Within PBE, rhombohedral CsGeCl3 (space group R3m) (+1.5% biaxial strain in the (0001) plane) is found to have a lattice strain perpendicular to the (0001) planes of -1.441 %. Within vdW-DF-C09, NiPd3Ru2Si3 (space group Pm, #6) is found to have a density of states within about 0.2 eV of the Fermi energy of 0.594 states/eV per atom. Within PBEsol, an ultrathin sheet of HfS4Zr (+2.4% uniaxial strain along the shortest lattice vector, other dimensions fixed) is found to have a computed energy band gap of 1.08 eV. Within PBEsol, HfVTi2O8 (space group P2) (on the lattice of HfZrTi2O8) (remark: doubtful) is found to have a density of states within about 0.4 eV of the Fermi energy of 0.263 states/eV per atom and a spin polarization ratio near the Fermi energy of 93.62 %. InN3Sc2 (space group P-3m1, #164) (at a pressure of 3 GPa) was studied in PBE (remark: without LO-TO splitting), where its highest optical phonon frequency at Γ equals 612 1/cm. WC-type NTa was studied in BLYP, where its density of states within about 0.2 eV of the Fermi energy equals 0.034 states/eV per atom. MoSTe (space group P6_3mc, #186) was studied in PBE+D3(BJ), where its cell length a equals 3.313 Å, its c-axis length equals 12.73 Å, its crystal density equals 7.014 g/cm³ and its average nearest-neighbor distance equals 2.513 Å. InN2Sc (space group R-3m, #166) was studied in PBE (remark: doubtful), where its conduction-band effective mass equals 0.22 m0. HfO8TiZr2 (space group Amm2, #38) was studied in r2SCAN, where its cell length a equals 3.545 Å, its b-axis lattice constant equals 7.070 Å, its c-axis length equals 10.42 Å, its crystal density equals 6.826 g/cm³ and its average nearest-neighbor distance equals 2.004 Å. As2MnNb (space group P-3m1, #164) (+1% biaxial strain parallel to (0001)) was studied in LDA, where its net magnetic moment μ equals 0.53 μB/atom. NbTi3 (space group Imm2, #44) (-1% biaxial strain parallel to (100)) was studied in PBE, where its density of states within about 0.2 eV of the Fermi energy equals 1.266 states/eV per atom, its average electron speed at the Fermi level equals 2.698 10⁵ m/s, its E_strained − E_unstrained equals 3.226 meV/atom and its average in-plane stress (σ_xx + σ_yy)/2 (tensile > 0) equals -2.549 GPa. Within r2SCAN, Ge3HfO8 (space group P2/m, #10) is found to have a computed energy band gap of 2.25 eV. Within PBE+D3(BJ), GaS (space group R-3m, #166) is found to have an E − E(P63/mmc) of 5.19 meV/atom. Within PBE, PtPdGeSi (space group Pm) is found to have a heat of formation of -0.49 eV/atom. cubic perovskite BaO3Zr (+0.8% uniaxial strain parallel to [111]) was studied in PET-OMAD-S (machine-learned potential), where its E_strained − E_unstrained equals 0.598 meV/atom and its uniaxial stress σ (positive in tension) equals 1.633 GPa. BiGa4Sb3 (space group P-43m, #215) was studied in PBE, where its density of states within about 0.2 eV of the Fermi energy equals 0.020 states/eV per atom and its E − E(P-4m2) equals -4.54 meV/atom. Within r2SCAN, AlGaSb2 (space group P3m1, #156) (-1.5% biaxial strain parallel to (10-10)) is found to have a computed energy band gap of 0.69 eV. Cl6GeZn (space group R-3, #148) was studied in MACE-MPA-0 (machine-learned potential), where its average volume per atom equals 23.5 A^3/atom. SnMgO2 (space group P4mm) was studied in LDA, where its average volume per atom equals 16.8 A^3/atom. MoSe4Ta (space group P-6m2, #187) was studied in PBEsol (remark: doubtful: it includes the strain energy of another functional's geometry), where its heat of formation equals -0.76 eV/atom. Within PBE, C54-Si2Ti (+2% uniaxial strain parallel to [001]) is found to have an average volume per atom of 14.4 A^3/atom. In the lab, unstrained Si2Ti (Fddd) shows a volume of 14.14 Å³/atom (diffraction). Within rev-vdW-DF2, ReSe4W (space group P2_1/m, #11) is found to have a crystal density of 9.006 g/cm³, an average nearest-neighbor distance of 2.529 Å, a cell length a of 5.912 Å, a b-axis lattice constant of 3.290 Å, a c-axis length of 13.05 Å and a lattice angle β of the conventional cell of 94.81 °. B1 LaS (at a pressure of 1.5 GPa) was studied in PBE, where its density of states within about 0.2 eV of the Fermi energy equals 0.464 states/eV per atom and its average electron speed at the Fermi level equals 8.601 10⁵ m/s. Within PBE, Ba2O3Pd (space group Immm, #71) is found to have a computed energy band gap of 0.00 eV. GeO8SiSn2 (space group P1, #1) (+1.6% biaxial strain parallel to (010)) was studied in PBE0, where its computed lowest direct band-gap energy E_dir equals 4.967 eV. CaH12O6Br2 (space group P321) was studied in LAK, where its average volume per atom equals 10.6 A^3/atom. In experiments on it, the volume is 11.04 Å³/atom (diffraction). AsGa4PSb2 (space group P1, #1) (Cm-type order, 54% pairs of dissimilar atoms) was studied in SevenNet-l3i5 (machine-learned potential), where its E − E(Cm order, 46% unlike pairs) equals -10.17 meV/atom. Ge11Si4Sn (space group Pm, #6) (-1% biaxial strain parallel to (010)) was studied in MACE-MPA-0 (machine-learned potential), where its average volume per atom equals 23.0 A^3/atom. Within r2SCAN, an ultrathin sheet of Cl2Ni is found to have a highest spin moment of any atom of 1.600 Bohr magnetons. Within r2SCAN, N2NbTi (space group I4_1/amd, #141) is found to have a crystal density of 6.897 g/cm³, an average nearest-neighbor distance of 2.129 Å, a cell length a of 4.335 Å, a c-axis length of 8.651 Å and a shortest distance between niobium and a neighbouring atom of 2.168 Å. Within MACE-MPA-0 (machine-learned potential), O8Ru3W (space group Cmmm, #65) (remark: without LO-TO splitting) is found to have a highest optical phonon frequency at Γ of 605 1/cm. Within PBE+D3(BJ), NiPtTe2 (space group R3m, #160) (+2.25% biaxial strain parallel to (0001)) is found to have a cell length a of 3.968 Å, a c-axis length of 18.45 Å, a crystal density of 10.08 g/cm³, an average nearest-neighbor distance of 2.564 Å, a distance from platinum to the closest atom in its first coordination shell of 2.611 Å and a maximum first-shell Pt–neighbour separation r_max of 2.633 Å.